Simulation summary

- BiSbTe3 in P2/m, #10: PBE+D3(BJ) lattice parameter a 7.508 Å, length of lattice vector b 4.325 Å, unit cell dimension c 10.36 Å, density 7.258 g/cm3, ⟨d_NN⟩ 3.053 Å, β angle of the conventional unit cell 104.0 degrees
- Hf3ZrS3Se5 in P3m1, #156, +2.4% (0001) biaxial strain: PBE+D3(BJ) lattice parameter a 3.766 Å, unit cell dimension c 23.55 Å, density 6.417 g/cm3, ⟨d_NN⟩ 2.624 Å, d_min(Se–first shell) 2.691 Å, longest Se bond length in the first coordination shell 2.692 Å
- SnPbHf2O6 in Amm2, #38, +1% (010) biaxial strain: r2SCAN lattice parameter a 8.249 Å, length of lattice vector b 5.787 Å, unit cell dimension c 6.003 Å, density 9.027 g/cm3, ⟨d_NN⟩ 2.076 Å, d_min(Sn–first shell) 2.158 Å
- LaTaO4 in Cmc21, +1.2% biaxial strain in the (001) plane: PBEsol lattice parameter a 3.992 Å, length of lattice vector b 14.84 Å, unit cell dimension c 5.539 Å, density 7.771 g/cm3, ⟨d_NN⟩ 2.027 Å, d_min(Ta–first shell) 1.916 Å; vs measured: LaTaO4 (Cmc21): a = 3.948, b = 14.688, c = 5.679 Å (diffraction, on the paper's own axes)
- AlPS4 in I222, #23, +0.8% (001) biaxial strain: r2SCAN+D3(BJ) lattice parameter a 5.655 Å, length of lattice vector b 5.678 Å, unit cell dimension c 9.088 Å, density 2.119 g/cm3, ⟨d_NN⟩ 2.085 Å, d_min(S–first shell) 2.051 Å
- MgCu2TiO4 in C2/m, +3% biaxial strain in the (100) plane: PBE lattice parameter a 11.49 Å, length of lattice vector b 3.153 Å, unit cell dimension c 5.491 Å, density 4.462 g/cm3, ⟨d_NN⟩ 1.893 Å, d_min(O–first shell) 1.842 Å
- Tb7Ni4Sn13 in P4/m: PBE lattice parameter a 11.23 Å, unit cell dimension c 4.478 Å
- Pt2Co2GeSi3 in Pm, +2.4% biaxial strain in the (001) plane: PBEsol lattice parameter a 5.417 Å, length of lattice vector b 3.530 Å, unit cell dimension c 5.790 Å, density 9.974 g/cm3, ⟨d_NN⟩ 2.361 Å, d_min(Co–first shell) 2.334 Å